The (010) face of Rh$_{5}$Ti$_{6}$V [Cmmm] (19.3 Å film) was studied in GAM, where its work function equals 4.15 eV.
Within HSE12s, STe$_{3}$Zn$_{4}$ [I-42m] (remark: doubtful: differences from other cells or methods may come from unequal k-meshes, smearings or other settings) is found to have a computed smallest direct gap of 2.285 eV.
double perovskite La$_{2}$MgO$_{6}$Pt was studied in HSE, where its lattice constant a equals 5.560 Å, its lattice constant b equals 5.652 Å and its lattice constant c equals 9.657 Å. When La2MgO6Pt (P21/c) is measured, a = 5.592, b = 5.628 Å (diffraction, on the paper's own axes).
Within r²SCAN, the (10-10) face of BaCoO$_{2}$ [P3$_{1}$21] (16.4 Å film) is found to have a surface energy of 0.74 J/m2.